- TiSiO4 (F-43m): rigid-ion Morse (force field) (remark: without LO-TO splitting) ω_max(Γ) 1057 cm^-1
- L12 zirconium trialuminide: PBEsol (remark: without LO-TO splitting) ω_max(Γ) 329 cm^-1
- CaTl3 (Pm-3m): PBEsol (remark: without LO-TO splitting) ω_max(Γ) 145 cm^-1
- rock salt hafnium monocarbide (Fm-3m, cubic), +4.5% shear, axes [001] and [110]: r²SCAN (remark: without LO-TO splitting) ω_max(Γ) 434 cm^-1
- WNbMo2 intermetallic (Fm-3m, cubic): PBEsol (remark: without LO-TO splitting) ω_max(Γ) 250 cm^-1
- TiTaAl2 intermetallic (I4/mmm, tetragonal): PBEsol (remark: without LO-TO splitting) ω_max(Γ) 321 cm^-1
- RuAl (P-6m2), on the lattice of RuCu: r²SCAN (remark: without LO-TO splitting) ω_max(Γ) 349 cm^-1
- chalcopyrite silver indium diselenide: PBEsol (remark: without LO-TO splitting) ω_max(Γ) 203 cm^-1 [measured: highest zone-centre phonon = 219 cm⁻¹ (single crystal, polarised far-infrared reflectivity at room temperature)]
- alpha-germanium monotelluride: LDA (remark: without LO-TO splitting) ω_max(Γ) 122 cm^-1 [measured: highest zone-centre phonon = 127 cm⁻¹ (rhombohedral ferroelectric, Raman scattering)]
- NiPtAl (I4mm): PBEsol (remark: without LO-TO splitting) ω_max(Γ) 335 cm^-1
- YCu (Pm-3m): r²SCAN (remark: without LO-TO splitting) ω_max(Γ) 145 cm^-1
- silver zinc nitride AgZnN (F-43m, cubic): MACE-MPA-0 (machine-learned potential) (remark: without LO-TO splitting) ω_max(Γ) 146 cm^-1
- tantalum vanadium tungsten carbide TaVWC2 (R3m, rhombohedral): PET-OMat-S (machine-learned potential) (remark: without LO-TO splitting) ω_max(Γ) 675 cm^-1
- Nb2CAs MAX phase: PBEsol (remark: without LO-TO splitting) ω_max(Γ) 628 cm^-1
- MgZnO2 (R-3m), +1.6% uniaxial strain along [1-100]: PET-OMAD-S (machine-learned potential) (remark: without LO-TO splitting) ω_max(Γ) 529 cm^-1
- NbTa2C3 (P-3m1): PBEsol (remark: without LO-TO splitting) ω_max(Γ) 672 cm^-1